DFT results

formula  symmetry  case  method  volume [Å³ per atom]  measured
cubic In4GeS4  Pa-3  -  HSE06  26.1  volume = 24.75 Å³/atom (diffraction)
tetragonal In2GeTe4  I-4  no spin  HSEsol  35.0  -
hexagonal Y10Ge3Si3  P-62m  -  r2SCAN  25.0  -
TlBi16Mg7O48  Fmmm  -  PBEsol  13.0  -